Computed values

DFT-r2SCAN run on orthorhombic ordered Sn0.4Ge0.6Se (Immm, no. 71), -3% (001) biaxial strain finished: lattice parameter a = 3.950 Å, cell length b = 5.623 Å, unit cell dimension c = 20.93 Å, calculated density = 6.073 g cm⁻³, mean distance to the closest neighbouring atom = 2.805 Å, d_min(Ge–first shell) = 2.796 Å
DFT-r2SCAN run on TlSe-type In0.5Ga0.5Se, ε_[110] = +1.6%, uniaxial finished: lattice parameter a = 8.161 Å, unit cell dimension c = 6.318 Å, calculated density = 5.407 g cm⁻³, mean distance to the closest neighbouring atom = 2.614 Å, d_min(In–first shell) = 3.159 Å, distance from indium to the furthest atom in its first coordination sphere = 3.466 Å [expt.: unstrained In0.5Ga0.5Se (I4/mcm): a = 8.051, c = 6.317 Å (X-ray diffraction)]
DFT-HSE06 run on orthorhombic Ba3CaTe2Se2 (Cmmm, no. 65) finished: lattice parameter a = 9.534 Å, cell length b = 13.25 Å, unit cell dimension c = 4.775 Å, calculated density = 4.764 g cm⁻³, mean distance to the closest neighbouring atom = 3.274 Å
DFT-HSE06 run on orthorhombic tridymite (SiO2) (C2221, no. 20) finished: lattice parameter a = 5.044 Å, cell length b = 8.881 Å, unit cell dimension c = 8.355 Å, calculated density = 2.133 g cm⁻³, mean distance to the closest neighbouring atom = 1.605 Å, d_min(Si–first shell) = 1.601 Å [expt.: a = 5.034, b = 8.755, c = 8.212 Å (diffraction, on the paper's own axes), density = 2.26 g/cm³ (α-tridymite, natural mineral)]
DFT-r2SCAN run on Sn5Se4Te (Immm) finished: lattice parameter a = 4.306 Å, cell length b = 6.110 Å, unit cell dimension c = 21.51 Å, calculated density = 6.086 g cm⁻³, mean distance to the closest neighbouring atom = 3.015 Å
DFT-r2SCAN run on tetragonal CaNiN (P4/mmm, no. 123), ε_[001] = -0.8%, uniaxial finished: lattice parameter a = 3.571 Å, unit cell dimension c = 3.484 Å, calculated density = 4.215 g cm⁻³, mean distance to the closest neighbouring atom = 2.003 Å, d_min(Ca–first shell) = 2.525 Å, distance from calcium to the furthest atom in its first coordination sphere = 2.525 Å
DFT-r2SCAN run on cubic Fe7Co (Fm-3m, no. 225) finished: lattice parameter a = 7.254 Å, calculated density = 7.828 g cm⁻³, mean distance to the closest neighbouring atom = 2.565 Å
DFT-r2SCAN run on C11b Cr2Al finished: lattice parameter a = 2.929 Å, unit cell dimension c = 8.637 Å, calculated density = 5.870 g cm⁻³, mean distance to the closest neighbouring atom = 2.443 Å, d_min(Cr–first shell) = 2.356 Å, distance from chromium to the furthest atom in its first coordination sphere = 2.356 Å [expt.: a = 2.998, c = 8.63 Å (tetragonal), density = 5.633 g/cm³ (X-ray)]
DFT-HSE06 run on rhombohedral RbPbBr3 (R-3c, no. 167) finished: lattice parameter a = 8.357 Å, unit cell dimension c = 19.85 Å, calculated density = 4.418 g cm⁻³, mean distance to the closest neighbouring atom = 3.102 Å
DFT-r2SCAN run on tetragonal HfTiIr4Zn2 (I-4m2, no. 119), +1.6% (001) biaxial strain finished: lattice parameter a = 6.272 Å, unit cell dimension c = 12.21 Å, calculated density = 15.57 g cm⁻³, mean distance to the closest neighbouring atom = 2.666 Å, d_min(Zn–first shell) = 2.662 Å, distance from zinc to the furthest atom in its first coordination sphere = 3.136 Å
r²SCAN+rVV10 run on orthorhombic Cr2Se2ClI (Pmm2, no. 25), +2% (001) biaxial strain finished: lattice parameter a = 3.725 Å, cell length b = 5.119 Å, unit cell dimension c = 7.811 Å, calculated density = 4.731 g cm⁻³, mean distance to the closest neighbouring atom = 2.520 Å, d_min(I–first shell) = 2.696 Å
DFT-r2SCAN run on rhombohedral MgBe4SSe4 (R3m, no. 160) finished: lattice parameter a = 3.704 Å, unit cell dimension c = 46.14 Å, calculated density = 3.710 g cm⁻³, mean distance to the closest neighbouring atom = 2.224 Å, d_min(Mg–first shell) = 2.443 Å, distance from magnesium to the furthest atom in its first coordination sphere = 2.567 Å
DFT-r2SCAN run on trigonal WMo5N3 (P3m1, no. 156) finished: lattice parameter a = 2.879 Å, unit cell dimension c = 15.01 Å, calculated density = 10.88 g cm⁻³, mean distance to the closest neighbouring atom = 2.147 Å
DFT-r2SCAN run on tetragonal Al3N2As (I-4m2, no. 119), -1.5% (001) biaxial strain finished: lattice parameter a = 3.382 Å, unit cell dimension c = 14.24 Å, calculated density = 3.751 g cm⁻³, mean distance to the closest neighbouring atom = 2.014 Å, d_min(As–first shell) = 2.334 Å, distance from arsenic to the furthest atom in its first coordination sphere = 2.334 Å
DFT-r2SCAN run on tetragonal CrSn2O6 (P42/mnm, no. 136) finished: lattice parameter a = 4.644 Å, unit cell dimension c = 9.391 Å, calculated density = 6.321 g cm⁻³, mean distance to the closest neighbouring atom = 1.951 Å, d_min(O–first shell) = 1.909 Å, distance from oxygen to the furthest atom in its first coordination sphere = 2.087 Å
DFT-r2SCAN run on Pd4Ag5 (C2/m), -1.5% biaxial strain in the (001) plane finished: lattice parameter a = 8.785 Å, cell length b = 3.978 Å, unit cell dimension c = 8.591 Å, calculated density = 11.13 g cm⁻³, mean distance to the closest neighbouring atom = 2.788 Å, d_min(Ag–first shell) = 2.783 Å
DFT-HSE06 run on Li2AgAsSeS3 (Cm), -1.2% biaxial strain in the (100) plane finished: lattice parameter a = 8.154 Å, cell length b = 7.985 Å, unit cell dimension c = 6.557 Å, calculated density = 3.608 g cm⁻³, mean distance to the closest neighbouring atom = 2.295 Å, d_min(Ag–first shell) = 2.587 Å
DFT-PBEsol run on 2H delafossite CuGaO2, ε_[0001] = +1%, uniaxial finished: lattice parameter a = 2.964 Å, unit cell dimension c = 11.54 Å, calculated density = 6.247 g cm⁻³, mean distance to the closest neighbouring atom = 1.893 Å, d_min(O–first shell) = 1.859 Å, distance from oxygen to the furthest atom in its first coordination sphere = 1.996 Å [expt.: unstrained CuGaO2 (R-3m): density = 6.034 g/cm³ (X-ray)]
DFT-r2SCAN run on orthorhombic ordered Ge0.6Si0.4 (Imma, no. 74) finished: lattice parameter a = 3.941 Å, cell length b = 3.943 Å, unit cell dimension c = 27.83 Å, calculated density = 4.210 g cm⁻³, mean distance to the closest neighbouring atom = 2.397 Å
DFT-HSE06 run on tetragonal MgAl2Se2S2 (P-4, no. 81) finished: lattice parameter a = 5.655 Å, unit cell dimension c = 10.41 Å, calculated density = 2.996 g cm⁻³, mean distance to the closest neighbouring atom = 2.343 Å
DFT-PBEsol run on tetragonal SmCr2Si2 (I4/mmm, no. 139) finished: lattice parameter a = 3.794 Å, unit cell dimension c = 10.89 Å, calculated density = 6.580 g cm⁻³, mean distance to the closest neighbouring atom = 2.509 Å
DFT-HSE06 run on rhombohedral MgCdHg2Se4 (R3m, no. 160), ordered R3m structure with 40% unlike-atom pairs finished: lattice parameter a = 4.332 Å, unit cell dimension c = 42.20 Å, calculated density = 6.202 g cm⁻³, mean distance to the closest neighbouring atom = 2.635 Å
DFT-HSE06 run on monoclinic In3Al2Sb3As2 (Cm, no. 8), +1% (001) biaxial strain finished: lattice parameter a = 14.70 Å, cell length b = 4.429 Å, unit cell dimension c = 10.68 Å, calculated density = 5.044 g cm⁻³, mean distance to the closest neighbouring atom = 2.597 Å, d_min(In–first shell) = 2.662 Å
HSE06+D3 run on trigonal ZrSn3Se8 (P-3m1, no. 164) finished: lattice parameter a = 7.623 Å, unit cell dimension c = 6.330 Å, calculated density = 5.625 g cm⁻³, mean distance to the closest neighbouring atom = 2.697 Å, d_min(Sn–first shell) = 2.686 Å, distance from tin to the furthest atom in its first coordination sphere = 2.711 Å
r²SCAN+D3(BJ) run on orthorhombic GaAlSe3 (Cmc21, no. 36), +1.2% (010) biaxial strain finished: lattice parameter a = 3.824 Å, cell length b = 19.34 Å, unit cell dimension c = 6.252 Å, calculated density = 4.793 g cm⁻³, mean distance to the closest neighbouring atom = 2.424 Å, d_min(Al–first shell) = 2.521 Å
DFT-PBEsol run on tetragonal Co5Al4Ge (P4/mmm, no. 123) finished: lattice parameter a = 2.833 Å, unit cell dimension c = 14.15 Å, calculated density = 6.947 g cm⁻³, mean distance to the closest neighbouring atom = 2.440 Å
r²SCAN+rVV10 run on triclinic C12H12F12 (P-1, no. 2) finished: lattice parameter a = 6.181 Å, cell length b = 6.469 Å, unit cell dimension c = 8.748 Å, calculated density = 1.956 g cm⁻³, mean distance to the closest neighbouring atom = 1.210 Å
DFT-PBEsol run on Ga2NSb (P3m1) finished: lattice parameter a = 3.545 Å, unit cell dimension c = 6.830 Å, calculated density = 6.148 g cm⁻³, mean distance to the closest neighbouring atom = 2.154 Å, d_min(N–first shell) = 1.949 Å, distance from nitrogen to the furthest atom in its first coordination sphere = 2.099 Å
DFT-r2SCAN run on tetragonal Pd9CuSn2 (P4/mmm, no. 123) finished: lattice parameter a = 3.990 Å, unit cell dimension c = 11.67 Å, calculated density = 11.25 g cm⁻³, mean distance to the closest neighbouring atom = 2.763 Å, d_min(Sn–first shell) = 2.794 Å, distance from tin to the furthest atom in its first coordination sphere = 2.851 Å
DFT-r2SCAN run on orthorhombic Hf2Ir3Ni3 (Pmmm, no. 47), -0.75% (010) biaxial strain finished: lattice parameter a = 3.824 Å, cell length b = 3.897 Å, unit cell dimension c = 7.504 Å, calculated density = 16.48 g cm⁻³, mean distance to the closest neighbouring atom = 2.671 Å, d_min(Ir–first shell) = 2.670 Å
r²SCAN+rVV10 run on C12H28NiP2Se4 (P21/c), at 6 GPa finished: lattice parameter a = 8.591 Å, cell length b = 9.729 Å, unit cell dimension c = 11.90 Å, calculated density = 2.614 g cm⁻³, mean distance to the closest neighbouring atom = 1.235 Å, d_min(P–first shell) = 1.791 Å [expt.: C12H28NiP2Se4 (P21/c): a = 9.287 Å (single crystal, 100 K, single-crystal X-ray diffraction, on the paper's own axes)]
DFT-r2SCAN run on monoclinic MgGeSbAs (C2, no. 5), ordered C2 structure with 67% unlike-atom pairs finished: lattice parameter a = 8.745 Å, cell length b = 11.65 Å, unit cell dimension c = 6.252 Å, calculated density = 4.377 g cm⁻³, mean distance to the closest neighbouring atom = 2.555 Å